Formula, Symmetry, experiment, Method, Result
ZnGeTeO6, P4_2nm, -, HSE06, theoretical band gap 2.6 eV
BaAg2PbS3, P21/c, -, r²SCAN+rVV10, E_f -0.9 eV per atom
orthorhombic TiCaO3, Pnma, "density 4.1 g/cm³ (orthorhombic phase II, 298 K)", r2SCAN, mass per unit volume 4.06 g cm⁻³; energy above the lowest-energy combination of other phases -32 meV per atom; cohesive energy per atom 6.50 eV per atom
Li2GeF6, P321, volume 10.48 Å³/atom (diffraction), r2SCAN, volume per atom 10 Å³/atom
Np2Ir3Ge, P63/mmc, -, r2SCAN, E_f -0.8 eV per atom
Ni7CaO12 (100), Im-3, -, r2SCAN, γ_surf 1.4 J m-2
Al7InN8, Cm, -, r²SCAN+rVV10, E_f -1.4 eV per atom
MnCu2SiTe4, I-42m, -, r²SCAN+rVV10, mass per unit volume 5.57 g cm⁻³; energy above the lowest-energy combination of other phases 23 meV per atom; cohesive energy per atom 3.52 eV per atom
CrOF, Pmmn, -, r²SCAN+rVV10, E_f -2.7 eV per atom
Ni2Mn2GeSi, Pmc2_1, -, r2SCAN, elastic shear modulus 74 GPa; elastic modulus (E) 188 GPa
MgSnAs2O8, C2/m, -, HSE06, volume per atom 12 Å³/atom
Tl2MgGd, P4/mmm, -, r2SCAN, bulk modulus B 53 GPa